First-principles data

DFT (r2SCAN) run on MgCd2Sc6Pb3 in C2/m finished: Debye characteristic temperature from elastic data = 255.2 K
BLYP run on In3Ga3N2As4 in P3m1 finished: atomic volume = 23.5 Å³ per atom
DFT (r2SCAN) run on Cu2ZnSnS4 in Pm finished: mass per unit volume = 4.583 g/cm^3, average nearest-neighbor distance = 2.306 angstrom; vs observed: Cu2ZnSnS4 (kesterite, I-4): density = 4.56 g/cm³
SevenNet-l3i5 (machine-learned potential) run on Ba4Ta2O9 in P63/m, -1.2% uniaxial strain along [1-100] finished: strain energy per atom = 0.805 meV atom⁻¹, stress along the uniaxial loading direction (positive for tension) = -1.151 GPa
DFT (r2SCAN) run on Sr5PbSe6 in P-31m, lattice parameters set to Sr5PbTe6 values finished: theoretical direct gap Eg,dir = 2.689 eV
rVV10 run on C8H7BrO2 in P-1 (remark: doubtful: the cell isn't fully relaxed) finished: CBM effective mass = 6.04 m_0
PET-OMat-S (machine-learned potential) run on RhPdNi2Ga2 in P4mm (remark: without LO-TO splitting) finished: highest-frequency Γ mode without LO–TO splitting = 254 cm-1
Tersoff (force field) run on Ge7Si in P-4m2, -1% uniaxial strain parallel to [100] finished: strain energy per atom = 1.005 meV atom⁻¹, stress along the uniaxial loading direction (positive for tension) = -1.449 GPa
hybrid DFT (HSE06) run on Y3Ru2Sn in P4/mmm finished: elastic constant C33 = 115.5 GPa, elastic constant C44 = 47.90 GPa, Hill-averaged Poisson ratio = 0.304, longitudinal wave speed cL in a polycrystal = 4.529 km/s, polycrystalline transverse sound velocity = 2.403 km/s, Debye characteristic temperature from elastic data = 286.9 K
DFT (PBEsol) run on MgV2O4 in R3m (remark: not the ground state) finished: density of states within about 0.4 eV of the Fermi energy = 0.720 states/eV per atom, spin polarisation near the Fermi level = 28.91 %, largest on-site spin moment = 1.628 μB; vs observed: MgV2O4 (tetragonally distorted spinel, I-4m2): ordered moment = 0.47 μB (for V, neutron diffraction)
rev-vdW-DF2 run on Sc5GaAs6 in P4/mmm finished: theoretical E_gap = 0.00 eV
PBEsol+DMFT run on Ru3Ni2Cu in P4mm, lattice parameters set to Co3Ni2Cu values finished: long-time d-shell moment in the paramagnet (maximum over sites) = 0.167 μB, max. d-shell μ_inst = 1.546 μB, quasiparticle mass enhancement factor m*/mb = 1.307
DFT (PBEsol) run on CaCdPH in R-3m, lattice parameters set to CaZnPH values (remark: doubtful: the gap is so narrow that the bands may be inverted) finished: hole effective mass (harmonic mean over directions) = 0.234 m_0
DFT (PBEsol) run on V3CoN2 in P6_3/mmc, lattice parameters set to V3ZnN2 values finished: density of states within about 0.4 eV of the Fermi energy = 0.914 states/eV per atom, spin polarisation near the Fermi level = -9.83 %, largest on-site spin moment = 1.314 μB
SCAN+rVV10 run on D03 Mn3Si finished: density of states within about 0.2 eV of the Fermi energy = 0.713 states/eV per atom, mean Fermi velocity ⟨vF⟩ = 2.549 10⁵ m/s, spin polarisation near the Fermi level = 23.03 %, largest on-site spin moment = 3.166 μB; vs observed: ordered moment = 1.72 μB (D0_3, for Mn, 4.2 K, C site)
GW (G0W0@HSE06) run on SnS2O8 in C2/m, pressurized to 2 GPa finished: theoretical direct gap Eg,dir = 6.443 eV